Computed values

## Ag₂Ba (P6/mmm, #191)
DFT (r2SCAN) results
atomic volume: 29.8 Å^3/atom
experimental value: Ag2Ba (Imma): volume = 27.99 Å³/atom (293 K, diffraction)